| crystal | space group | case | theory | volume [Å³ per atom] | measured |
|---|---|---|---|---|---|
| orthorhombic PtAu | No. 74 | - | PET-OMAD-S (machine-learned potential) | 15.9 | - |
| WMoAgAl5 | P4/mmm | +3.6% biaxial strain in the (100) plane | PET-MAD-S 1.6 (machine-learned potential) | 15.8 | - |
| monoclinic PbFe2O4 | No. 9 | - | GGA-PBE | 16.0 | - |
| Mo2GeSi3 | Amm2 | +0.8% uniaxial strain along [100] | r²SCAN | 13.9 | - |
| hexagonal ordered W0.5Mo0.5SSe | No. 187 | - | GFN1-xTB (tight binding) | 18.2 | - |
| trigonal GaAl2NAs2 | No. 156 | - | PET-MAD-S 1.6 (machine-learned potential) | 18.5 | - |
| HgZn2Sn | F-43m | at 4 GPa | GGA-PBE | 19.5 | - |
| Cu | Fm-3m | at 3 GPa | EAM (force field) | 11.6 | Cu (Fm-3m) at ambient pressure: volume 11.83 Å³/atom (diffraction) |
| ZrTa2N3 | P-3m1 | - | GGA-PBE | 11.2 | - |
| hexagonal actinium nitride | No. 186 | +0.75% biaxial strain in the (0001) plane | GGA-PBEsol | 24.3 | - |
| monoclinic Si2GeO6 | No. 5 | -1.5% biaxial strain in the (001) plane | rigid-ion Morse (force field) | 13.4 | - |
| monoclinic ordered Ta0.5Nb0.5Bi | No. 8 | - | GGA-PBEsol | 22.4 | - |